With PBE, we obtain for TiCu (P6$_{3}$/mmc) a density of states within about 0.2 eV of the Fermi energy of 1.506 states/eV per atom, a ⟨v$_{F}$⟩ of 1.587 10⁵ m/s, an electron spin polarization in an energy window around E$_{F}$ of -41.40 %, an elastic stiffness c11 of 108.8 GPa, an elastic stiffness c12 of 113.0 GPa and an elastic stiffness c13 of 83.64 GPa.

With r²SCAN+rVV10, we obtain for RuMn$_{3}$N (C2) (remark: not the ground state) a density of states within about 0.2 eV of the Fermi energy of 0.809 states/eV per atom, an electron spin polarization in an energy window around E$_{F}$ of 12.44 % and a largest atomic spin magnetic moment of 2.778 μB.

With r²SCAN, we obtain for SnSi6C3 (Cm) a density of states within about 0.2 eV of the Fermi energy of 0.195 states/eV per atom.

Calculations on Sr2ZrNbO6 (I4/m) (+2.4% biaxial strain in the (100) plane) with PBE yield a density of states within about 0.2 eV of the Fermi energy of 0.259 states/eV per atom, a strain energy E$_{s}$ of 13.54 meV atom⁻¹ and an average in-plane stress (tensile positive) of 6.411 GPa.

With PBE+D3(BJ), we obtain for CuSiO$_{3}$ (Pmn2$_{1}$) a density of states within about 0.2 eV of the Fermi energy of 0.369 states/eV per atom.

Calculations on PbSiGe2 (Pmm2) with r²SCAN (remark: doubtful) yield a density of states within about 0.2 eV of the Fermi energy of 0.044 states/eV per atom.

With rev-vdW-DF2, we obtain for Mn (Fm$\bar{3}$m) a density of states within about 0.2 eV of the Fermi energy of 1.491 states/eV per atom, a ⟨v$_{F}$⟩ of 4.117 10⁵ m/s, a Hill-averaged shear modulus G$_{H}$ of 126.2 GPa, a Young's modulus (Voigt–Reuss–Hill average) of 330.1 GPa, an elastic stiffness c11 of 391.6 GPa and an elastic stiffness c12 of 234.3 GPa. In experiments on Mn (I-43m), the shear modulus is 76.52 GPa (298 K). In experiments on Mn (α, complex cubic, I-43m), the Young's modulus is 200 GPa.

With PBE+SOC, we obtain for LiRuIn$_{2}$ (Fm$\bar{3}$m) a density of states within about 0.2 eV of the Fermi energy of 0.488 states/eV per atom and a ⟨v$_{F}$⟩ of 6.410 10⁵ m/s.

Calculations on fcc Ni (+1.6% axial strain in the [001] direction) with PBE yield a density of states within about 0.2 eV of the Fermi energy of 1.557 states/eV per atom, a ⟨v$_{F}$⟩ of 2.993 10⁵ m/s, an electron spin polarization in an energy window around E$_{F}$ of -78.50 % and a largest atomic spin magnetic moment of 0.641 μB. As measured, unstrained Ni (Fm-3m) has an ordered moment of 0.6 μB (for Ni, reduced to saturation at 0 K).

Calculations on RbGaCuAs2 (P-4m2) with r²SCAN+SOC (remark: doubtful) yield a density of states within about 0.2 eV of the Fermi energy of 0.193 states/eV per atom.

Calculations on Ba$_{2}$BiTaO$_{6}$ (P4/mmm) with PBE yield a density of states within about 0.2 eV of the Fermi energy of 0.089 states/eV per atom.

Calculations on In$_{2}$PbP$_{2}$ (Cmcm) with PBEsol (remark: doubtful) yield a density of states within about 0.2 eV of the Fermi energy of 0.302 states/eV per atom.

With PBE, we obtain for TaNb$_{2}$N$_{3}$ (Cm) (under biaxial strain of +3% in the (001) plane) (remark: doubtful) a density of states within about 0.2 eV of the Fermi energy of 0.081 states/eV per atom.

With LDA, we obtain for Zr$_{3}$TaC$_{4}$ (Pm$\bar{3}$m) a density of states within about 0.2 eV of the Fermi energy of 0.209 states/eV per atom.

With PBE, we obtain for Ru$_{3}$NiCuAl$_{3}$ (Amm2) (under biaxial strain of +1% in the (001) plane) a density of states within about 0.2 eV of the Fermi energy of 0.945 states/eV per atom, a strain energy E$_{s}$ of 2.820 meV atom⁻¹ and an average in-plane stress (tensile positive) of 3.414 GPa.

With PW91, we obtain for Fe3Co2Ni (P4/mmm) (+3% uniaxial strain along [001]) (remark: doubtful: the average over energy may be far from the value at the Fermi level itself, and can even change the other way) a density of states within about 0.2 eV of the Fermi energy of 1.042 states/eV per atom and an electron spin polarization in an energy window around E$_{F}$ of -72.91 %.